First-principles data

Calculations on Zr2As [I4/mmm] (at 8 GPa) with SOGGA11 (remark: without LO-TO splitting) yield a highest optical phonon frequency at Γ of 277 cm⁻¹.
With HSE06, we obtain for SrAg2SiS3Se [P1] (remark: without LO-TO splitting) a highest optical phonon frequency at Γ of 522 cm⁻¹.
With PET-OMAD-S (machine-learned potential), we obtain for TaMoRu3Pt3 [P-6m2] (remark: without LO-TO splitting) a highest optical phonon frequency at Γ of 237 cm⁻¹.
Calculations on elemental nitrogen [C222_1] (at 1 GPa) with optB88-vdW (remark: without LO-TO splitting) yield a highest optical phonon frequency at Γ of 2430 cm⁻¹. In the lab, N2 (Pa-3) at ambient pressure shows a highest zone-centre phonon of 2328 cm⁻¹ (Raman).
Calculations on SrNi2Si2N [I4/mmm] with PBEsol (remark: without LO-TO splitting) yield a highest optical phonon frequency at Γ of 942 cm⁻¹.
With MACE-MPA-0 (machine-learned potential), we obtain for η-AuSn4 [Ccce] (+1.6% biaxial strain in the (001) plane, other dimensions held) (remark: without LO-TO splitting) a highest optical phonon frequency at Γ of 111 cm⁻¹.
Calculations on Cu5Bi [C2/m] with PET-MAD-S 1.6 (machine-learned potential) (remark: without LO-TO splitting) yield a highest optical phonon frequency at Γ of 204 cm⁻¹.
With LDA, we obtain for SrAg2PbS4 [I-42m] (remark: without LO-TO splitting) a highest optical phonon frequency at Γ of 339 cm⁻¹.
Calculations on HfZrTiS6 [Cm] (-2.4% uniaxial strain parallel to [010]) with rVV10 (remark: without LO-TO splitting) yield a highest optical phonon frequency at Γ of 338 cm⁻¹.
Calculations on Cs3RbAu2Sb2 [Pm] with r2SCAN (remark: without LO-TO splitting) yield a highest optical phonon frequency at Γ of 172 cm⁻¹.
Calculations on Ca2SnGeS4 [P2/m] with SevenNet-l3i5 (machine-learned potential) (remark: without LO-TO splitting) yield a highest optical phonon frequency at Γ of 243 cm⁻¹.
Calculations on Au2Al2SSe3 [C2] with PBEsol (remark: without LO-TO splitting) yield a highest optical phonon frequency at Γ of 379 cm⁻¹.
With PET-OMat-S (machine-learned potential), we obtain for W2Au3Zn [P4/mmm] (remark: without LO-TO splitting) a highest optical phonon frequency at Γ of 152 cm⁻¹.
With LDA, we obtain for V2O [P-3m1] (lattice fixed to that of Ti2O) (remark: without LO-TO splitting) a highest optical phonon frequency at Γ of 409 cm⁻¹.
Calculations on Mo2IrSi3 [P4/mmm] with HSE03 (remark: without LO-TO splitting) yield a highest optical phonon frequency at Γ of 378 cm⁻¹.
Calculations on hydrogen fluoride [Cmc2_1] (at 1 GPa) with rVV10 (remark: without LO-TO splitting) yield a highest optical phonon frequency at Γ of 3058 cm⁻¹.
With PBEsol, we obtain for HfTi2In [P4/mmm] (remark: without LO-TO splitting) a highest optical phonon frequency at Γ of 255 cm⁻¹.
With vdW-DF-C09, we obtain for CaAg2Se2 [P-3m1] (remark: without LO-TO splitting) a highest optical phonon frequency at Γ of 201 cm⁻¹.
Calculations on zinc metagermanate ilmenite (+2.4% (0001) biaxial strain) with PBEsol (remark: without LO-TO splitting) yield a highest optical phonon frequency at Γ of 649 cm⁻¹.
Calculations on In3Al3NP5 [P3m1] (+0.5% uniaxial strain parallel to [1-100]) with r2SCAN (remark: without LO-TO splitting) yield a highest optical phonon frequency at Γ of 523 cm⁻¹.
With r2SCAN, we obtain for orthorhombic zirconium(IV) molybdate (remark: without LO-TO splitting) a highest optical phonon frequency at Γ of 1015 cm⁻¹.
With PBEsol, we obtain for ScInS2 [P63/mmc] (-4.5% biaxial strain in the (0001) plane, other dimensions held) (remark: without LO-TO splitting) a highest optical phonon frequency at Γ of 397 cm⁻¹.
Calculations on TaV3P2 [I4mm] with PET-OMat-S (machine-learned potential) (remark: without LO-TO splitting) yield a highest optical phonon frequency at Γ of 419 cm⁻¹.
Calculations on mercury(II) telluride [P3_221] (under biaxial strain of +2% in the (11-20) plane, other dimensions fixed) with PET-OMAD-S (machine-learned potential) (remark: without LO-TO splitting) yield a highest optical phonon frequency at Γ of 166 cm⁻¹. Experiment gives HgTe (zinc blende, F-43m) a highest zone-centre phonon of 116 cm⁻¹ (film, 1.5 K, resonant Raman scattering).
Calculations on HfCuCd [P4/nmm] with SevenNet-l3i5 (machine-learned potential) (remark: without LO-TO splitting) yield a highest optical phonon frequency at Γ of 207 cm⁻¹.
Calculations on SrSiN2 [I-42d] with PET-MAD-S 1.6 (machine-learned potential) (remark: without LO-TO splitting) yield a highest optical phonon frequency at Γ of 921 cm⁻¹.
Calculations on RhCu2Ga [P4/mmm] (+3% uniaxial strain parallel to [110]) with PBEsol (remark: without LO-TO splitting) yield a highest optical phonon frequency at Γ of 248 cm⁻¹.
With MACE-MPA-0 (machine-learned potential), we obtain for Sc3CoAl3Si2 [P-62m] (remark: without LO-TO splitting) a highest optical phonon frequency at Γ of 336 cm⁻¹.
Calculations on Al4N3P [I-42m] with MACE-MPA-0 (machine-learned potential) (remark: without LO-TO splitting) yield a highest optical phonon frequency at Γ of 622 cm⁻¹.
Calculations on MgHgTe2 [I-42d] with r2SCAN (remark: without LO-TO splitting) yield a highest optical phonon frequency at Γ of 255 cm⁻¹.
With MACE-MPA-0 (machine-learned potential), we obtain for In5As4Sb [R3m] (lattice fixed to that of In5P4Sb) (remark: without LO-TO splitting) a highest optical phonon frequency at Γ of 237 cm⁻¹.
With MACE-MPA-0+D3(BJ) (machine-learned potential), we obtain for kesterite Cu2ZnGeS4 [I-4] (+3% biaxial strain in the (110) plane, other dimensions held) (remark: without LO-TO splitting) a highest optical phonon frequency at Γ of 330 cm⁻¹.